Calculated properties

Experiment gives InGaO3 (P63/mmc) a volume of 11.42 Å³/atom (diffraction). According to PBEsol, hexagonal InGaO3 (P63/mmc) has a V/N of 11.5 Å^3/atom.
According to r²SCAN, NaGeO (I4/mmm) has a V/N of 16.6 Å^3/atom.
As measured, C22H14 (P-1) at ambient pressure has a volume of 9.94 Å³/atom (200 K, diffraction). According to vdW-DF-C09, pentacene (P-1) (P = 0.5 GPa) (remark: doubtful: it relaxed to a cell whose proportions differ from the given one's by over 8%) has a V/N of 8.3 Å^3/atom.
Experiment gives unstrained AlAs (F-43m) a volume of 22.67 Å³/atom (diffraction). According to LDA, NiAs-type aluminium arsenide (P6_3/mmc) (biaxial ε_∥ = -1%, (0001) plane) has a V/N of 17.6 Å^3/atom.
At the r²SCAN level, TaFeB2 (Pnma) shows a V/N of 9.5 Å^3/atom.
According to r²SCAN+D3(BJ), MgAl2SnO6 (P-3m1) has a V/N of 11.0 Å^3/atom.
At the r²SCAN level, AgCuZnGeTe4 (I-4) (biaxial ε_∥ = -2%, (001) plane) shows a V/N of 28.4 Å^3/atom.
In the lab, La2MoO6 (I-42m) at ambient pressure shows a volume of 14.85 Å³/atom (diffraction). According to r²SCAN, La2MoO6 (I-42m) (P = 3 GPa) has a V/N of 16.1 Å^3/atom.
According to PBEsol, MnIr2Zn (Fm-3m) (remark: not the ground state) has a V/N of 13.2 Å^3/atom.
At the r²SCAN level, Ta5Se4 (I4/m) shows a V/N of 18.5 Å^3/atom.
According to PBEsol, CsMg2I5 (C2) has a V/N of 43.1 Å^3/atom.
At the MACE-MPA-0 (machine-learned potential) level, Zn2V3MnO8 (R-3m) shows a V/N of 11.3 Å^3/atom.